Calculated properties

orthorhombic La2AgZn4Ge3 (space group #21), substitutional Al impurity at the Ge site (4-fold site), 1 in 9 by PBEsol => substitution energy -0.01 eV
hexagonal Y3MnAl3Ge2 (space group #189), neutral Y vacancy defect, 27-atom cell, from the pure elements by PBEsol (remark: not the ground state) => formation enthalpy 3.46 eV
tetragonal Mg8Ga2SnPb (space group #139) by PET-OMat-S (machine-learned potential) => bulk modulus K 41 GPa
trigonal Nb3W2Mo4 (10-10) (space group #164), 3.9 Å film by PBEsol => work function 4.19 eV
CaBi2O6 (space group P-31m), neutral He interstitial, 27-atom cell by GW (G0W0@r²SCAN) => theoretical largest energy gap near the Fermi level 2.758 eV, theoretical electronic gap between occupied and empty levels 2.758 eV
rhombohedral germanium (Ge) (space group #166) by PET-OMat-S (machine-learned potential) => volume 19.7 Å³/atom; vs lab value: Ge (Fd-3m): volume = 22.63 Å³/atom (diffraction)
monoclinic La5TaNbO12 (space group #5) by PBEsol => volume 15.2 Å³/atom
orthorhombic YAgSi (001) (space group #62), 11.9 Å film by WC (remark: doubtful: it includes the strain energy of another functional's geometry) => E_surf 1.69 J m⁻²
tetragonal HfPd4Zn5 (101) (space group #123), 9.1 Å film by PBEsol => work function 4.41 eV
cubic Ir3InB (space group #221), neutral B vacancy defect, 40-atom cell by PBEsol => DOS near EF (about ±0.4 eV) 0.426 states/eV per atom
monoclinic In4Al2NP5 (space group #6), substitutional Si impurity at the P site (site 4 of 5), 1 in 10 by r²SCAN+D3(BJ)-ATM => substitution energy 2.09 eV
orthorhombic lanthanum tantalate (LaTaO4) (space group #36), substitutional In impurity at the Ta site, 1 in 4 by HSE06 => theoretical largest energy gap near the Fermi level 2.412 eV, theoretical electronic gap between occupied and empty levels 2.064 eV, total magnetization of the cell 2 Bohr magnetons, largest local magnetic moment (spin contribution) 0.830 Bohr magnetons